How well do first-principles methods describe NpRh3 (Pm-3m)?

Volume: calculated: r2SCAN 16.24 Å³/atom; PBE 16.24 Å³/atom | experiment: 16.41 Å³/atom (diffraction)
Band gap: calculated: PBE 0.00 eV; r2SCAN 0.00 eV | experiment: 0 eV (a metal, no gap)